Simulation summary

indium gallium zinc oxide (space group R3m), neutral O vacancy (next to 1 Ga and 3 Zn), 28-atom cell by DFT (PBEsol) => average nearest-neighbor outward relaxation at the defect site -0.107 Å, maximum displacement of a host atom from its unrelaxed position 0.198 Å
hcp ruthenium metal, (10$\bar{1}$0) surface, 7.0 Å film by DFT (PBEsol) => γ$_{surf}$ 3.4 J/m^2
Na$_{4}$Li$_{2}$CdBr$_{8}$ (space group I4/mmm) by DFT (PBEsol) => highest Γ-point phonon frequency of the simulation cell 241.8 cm⁻¹
AlBAs$_{2}$ (space group R3m), (11$\bar{2}$0) surface, 13.0 Å film by r2SCAN meta-GGA (remark: doubtful: it includes the strain energy of another functional's geometry) => γ$_{surf}$ 0.6 J/m^2
CuAlSi$_{2}$O$_{6}$ (space group C2/c), Al-site Hg, 1 in 4 by DFT (PBEsol) => energy of substitution 7.4 eV
InGa$_{3}$S$_{4}$ (space group P3m1), S-site Te (site 2 of 4), 1 in 16 by DFT-LDA (remark: doubtful: it includes the strain energy of another functional's geometry) => energy of substitution 1.0 eV
Cd$_{3}$HgTe$_{4}$ (space group Cm), (010) surface, 9.2 Å film by DFT-LDA (remark: doubtful: it includes the strain energy of another functional's geometry) => γ$_{surf}$ 0.3 J/m^2
Hf$_{2}$CN (space group P$\bar{3}$m1), (10$\bar{1}$0) surface, 10.9 Å film by WC (remark: doubtful: it includes the strain energy of another functional's geometry) => γ$_{surf}$ 2.8 J/m^2
Ti2SiGe (space group C2/m) by DFT-LDA (remark: doubtful: it includes the strain energy of another functional's geometry) => heat of formation -0.6 eV atom⁻¹
CsRbH$_{2}$ (space group R$\bar{3}$m) by DFT (PBE) => lattice parameter along the a axis 4.407 Å, lattice parameter c 21.71 Å, crystal density 3.007 g/cc, average distance from each atom to its closest neighbor 3.094 Å, minimum nearest-neighbour distance 3.065 Å
cubic zirconium monocarbide, (001) surface, 11.8 Å film by DFT-LDA (remark: doubtful: it includes the strain energy of another functional's geometry) => γ$_{surf}$ 2.0 J/m^2; vs lab value: ZrC (Fm-3m): mean surface energy = 0.9 J/m²
4H-elemental silver (space group P6$_{3}$/mmc) by DFT (PBEsol) => volume per atom 17 Å³ per atom; vs lab value: volume = 18.04 Å³/atom (diffraction)
In2Ga2PAs3 (space group R3m), neutral As-on-In antisite (next to 4 As), 32-atom cell by DFT (PBEsol) (remark: doubtful) => total spin magnetic moment of the cell 0.140 Bohr magnetons, maximum spin magnetic moment on a single atom 0.024 Bohr magnetons
Li$_{18}$Si$_{5}$Ge$_{3}$ (space group P3m1) by DFT (PBE) => volume per atom 15 Å³ per atom
MgZnO$_{2}$ (space group R$\bar{3}$m), (11$\bar{2}$0) surface, 9.1 Å film by DFT-LDA (remark: doubtful: it includes the strain energy of another functional's geometry) => γ$_{surf}$ 2.3 J/m^2
WMo (space group P4/mmm), (110) surface, 4.5 Å film by PET-OMAD-S (machine-learned potential) => γ$_{surf}$ 3.1 J/m^2
arsenopyrite (iron sulfarsenide), (010) surface, 11.2 Å film by DFT-LDA (remark: doubtful) => electron affinity (EA) 4.9 eV
B$_{2}$AsSb (space group R3m), neutral B vacancy (next to 3 As and 1 Sb), 28-atom cell, from the pure elements by PET-OMat-S (machine-learned potential) => E$_{f}$ 1.1 eV
PbCdTe$_{2}$ (space group R$\bar{3}$m), Pb-site Al, 14.3% Al by DFT (PBE) => N(E) within ~0.4 eV of E$_{F}$ 0.171 states/eV per atom
Ta2O5 (space group Pmmn) by DFT-LDA => calculated electronic band gap 2.2 eV; vs lab value: Ta2O5 (phase not stated): band gap = 4.0 eV (approximate)
graphite (C) (space group P63/mmc), N substituting for C (site 1 of 2), 1 in 36 by PET-OMat-S (machine-learned potential) (remark: doubtful: it includes the strain energy of another functional's geometry) => energy of substitution 0.3 eV
Ge$_{3}$Si$_{5}$ (space group Cm), neutral Ge vacancy (next to 1 Ge and 3 Si), 32-atom cell, Ge-rich by DFT-LDA => E$_{f}$ 2.9 eV
WMoSi$_{4}$ (space group C2/m), (100) surface, 11.7 Å film by DFT (PBE) => N(E) within ~0.2 eV of E$_{F}$ 0.403 states/eV per atom
Ga3AlN4 (space group P-43m), Sn substituting for Ga, 8.33% Sn by HSE06 hybrid DFT (remark: doubtful) => total spin magnetic moment of the cell 0.000 Bohr magnetons, maximum spin magnetic moment on a single atom 0.000 Bohr magnetons